Within r2SCAN, GdMn$_{2}$GeSi (space group I4mm, No. 107) is found to have a max. atomic moment of 7.08 μB, a magnetization of 0.95 T and a spin polarization ratio at the Fermi energy (absolute value) of 3 %. Experimentally, GdMn2GeSi (alloy, tetragonal ThCr2Si2-type, I4/mmm) has a saturation moment per atom of 0.98 μB (5 K, vibrating sample magnetometry). Within r2SCAN+U, manganese(III) fluoride (space group P3$_{1}$21, No. 152) is found to have a max. atomic moment of 3.34 μB, a magnetization of 0.81 T and an energy of the lowest non-ferromagnetic order relative to the ferromagnetic state of 47 meV per magnetic atom. In experiments on MnF3 (monoclinic, C2/c), the ordered moment is 4 μB (for Mn, 4.2 K). Within r2SCAN+U+rVV10, Mn$_{2}$MoBr$_{7}$ (space group P2/c, No. 13) is found to have a max. atomic moment of 4.55 μB, a magnetization of 0.00 T and an energy of the lowest non-ferromagnetic order relative to the ferromagnetic state of -33 meV per magnetic atom. VMnB (space group Cmcm, No. 63) was studied in r2SCAN, where its max. atomic moment equals 3.10 μB, its magnetization equals 0.00 T, its spin polarization ratio at the Fermi energy (absolute value) equals 0.0 % and its energy of the lowest non-ferromagnetic order relative to the ferromagnetic state equals -76 meV per magnetic atom. titanium trichloride (space group P$\bar{1}$, No. 2) was studied in r2SCAN+rVV10, where its max. atomic moment equals 0.62 μB and its magnetization equals 0.00 T. Within r2SCAN, K$_{2}$LaIrO$_{6}$ (space group Fm$\bar{3}$m, No. 225) is found to have a max. atomic moment of 0.76 μB, a magnetization of 0.15 T, a spin polarization ratio at the Fermi energy (absolute value) of 96 % and an energy of the lowest non-ferromagnetic order relative to the ferromagnetic state of 4 meV per magnetic atom. ZrFeRh$_{2}$ (space group Fm$\bar{3}$m, No. 225) was studied in r2SCAN, where its max. atomic moment equals 3.41 μB, its magnetization equals 0.76 T, its spin polarization ratio at the Fermi energy (absolute value) equals 65 % and its energy of the lowest non-ferromagnetic order relative to the ferromagnetic state equals 18 meV per magnetic atom. Within r2SCAN, CrO(AsO$_{4}$) (space group Cc, No. 9) is found to have a max. atomic moment of 0.78 μB, a magnetization of 0.00 T and an energy of the lowest non-ferromagnetic order relative to the ferromagnetic state of -1 meV per magnetic atom. Within r2SCAN, CsCrAs (space group P4/nmm, No. 129) is found to have a max. atomic moment of 3.49 μB, a magnetization of 0.40 T, a spin polarization ratio at the Fermi energy (absolute value) of 98 % and an energy of the lowest non-ferromagnetic order relative to the ferromagnetic state of 14 meV per magnetic atom. BaCoSi$_{2}$O$_{6}$ (space group Cmme, No. 67) was studied in r2SCAN+U (remark: the magnetic order is undecided), where its max. atomic moment equals 2.55 μB, its magnetization equals 0.00 T and its energy of the lowest non-ferromagnetic order relative to the ferromagnetic state equals 0.0 meV per magnetic atom. K$_{2}$HgCl$_{6}$ (space group Fm$\bar{3}$m, No. 225) was studied in PBE, where its max. atomic moment equals 0.07 μB, its magnetization equals 0.02 T, its spin polarization ratio at the Fermi energy (absolute value) equals 39 % and its energy of the lowest non-ferromagnetic order relative to the ferromagnetic state equals 4 meV per magnetic atom. Ru3CeSi2 (space group Cccm, no. 66) was studied in r2SCAN (remark: the magnetic order is undecided), where its max. atomic moment equals 0.59 μB, its magnetization equals 0.05 T, its spin polarization ratio at the Fermi energy (absolute value) equals 38 % and its energy of the lowest non-ferromagnetic order relative to the ferromagnetic state equals 4 meV per magnetic atom.